Simulation summary

Crystal; Symmetry; System; Theory; Remark; Result; experimental value
ClO₄Yb₃; P4/mmm; -; r2SCAN; the magnetic order is undecided; "largest atomic moment 0.93 μB; magnetisation 0.28 T"; -
AlCsF₆V; Imma; -; r²SCAN+U; the magnetic order is undecided; "largest atomic moment 2.27 μB; magnetisation 0.26 T; lead of parallel spins over the best other order 0.0 meV per magnetic atom"; -
BaMgSi; P6₃/mmc; -; HSE06; -; computed band gap 0.28 eV; -
spinel Cr₂S₄Zn; Fd3̄m; element: Cr; r²SCAN+U+V (U and V by linear response); -; largest moment of an atom by r2SCAN+U+V 3.03 μB; -
LuBiO3; Pnma; -; r2SCAN; -; net magnetic moment 0.00 μB/atom; -
AgF₄Fe; R3̄; -; r2SCAN; -; formation energy -2.08 eV/atom; -
Ge₂Sb₂Te₅; P3m1; -; HSE06; -; computed least direct gap 0.36 eV; Ge2Sb2Te5 (alloy, P-3m1): optical gap 0.5 eV (optical absorption edge)
MnSeO3; Pnma; -; a study of an altermagnet's splitting in HSE06 (with r²SCAN's k-mesh correction); -; mean altermagnetic splitting in HSE06 0.007 eV; -
Ag2F9; P2/m; -; PBE; -; net magnetic moment 0.00 μB/atom; -
Cs₄Pb₉; I4mm; -; PBE; -; formation energy -0.19 eV/atom; -
CdF₆Sn; R3̄; -; HSE06; -; formation energy -2.53 eV/atom; -
NiY₃; Pnma; -; PBE; -; volume 26.4 Å³/atom; -
Li2FeTiO4; Cm; -; r²SCAN+U; -; bulk modulus 111 GPa; -
zavaritskite (BiFO); P4/nmm; -; r²SCAN+D4; -; "density 9.40 g/cm³; energy above competing phases -28 meV/atom"; density 9 g/cm³ (zavaritskite, synthetic)
Na2PtBi; F-43m; -; r2SCAN; -; "density 9.01 g/cm³; cohesive energy 2.85 eV/atom; states at Fermi level 0.39 per eV per atom"; -
MnVMoO6; Pc; -; r2SCAN; -; "largest atomic moment 3.41 μB; magnetisation 0.75 T; size of the spin polarisation at Fermi level 100 %; lead of parallel spins over the best other order 23 meV per magnetic atom"; -
Cd2B2O5; P-1; -; r2SCAN; -; volume 11.7 Å³/atom; volume 11.68 Å³/atom (293 K, diffraction)
C₃ClN; P2₁/m; -; r²SCAN+D4; -; formation energy 0.68 eV/atom; -
C₄N₄O₄Sr₂; P1; -; r²SCAN+rVV10; -; volume 11.8 Å³/atom; -
IrSiW; Pnma; -; PBE; -; computed band gap 0.00 eV; -
Cl₈Mg₅Nb₂Se₄; P3̄m1; -; HSE06; -; computed band gap 0.62 eV; -
Cu₉K₂S₈; Pmm2; treated as non-magnetic; r2SCAN; -; formation energy -0.46 eV/atom; -
InMo₂O₈Rb; P3̄m1; -; HSE06; -; volume 19.3 Å³/atom; volume 18.62 Å³/atom (diffraction)
Ca₂Lu₂O₅; C2/m; -; r2SCAN; -; net magnetic moment 0.00 μB/atom; -
Te₃Th; Cmcm; -; rev-vdW-DF2; -; volume 32.0 Å³/atom; -
YOF; R-3m; no spin; HSE06+D3; -; formation energy -4.09 eV/atom; -
layered CrLiO₂; R3̄m; -; r²SCAN+rVV10; -; formation energy -2.47 eV/atom; -
MnV4O5; C2/m; -; r²SCAN+U; -; "largest atomic moment 4.17 μB; magnetisation 0.00 T; lead of parallel spins over the best other order -265 meV per magnetic atom"; -
NiPSc; Pnma; -; PBE; -; net magnetic moment 0.00 μB/atom; -
RbTlBr3; C2/m; -; HSE06; -; computed least direct gap 2.64 eV; -
β-CrHgO₄; -; -; r2SCAN; -; electronic permittivity by r2SCAN 4.66; -
BaO₆PbTi₂; I4mm; -; r2SCAN; -; "density 6.83 g/cm³; energy above competing phases 5 meV/atom"; -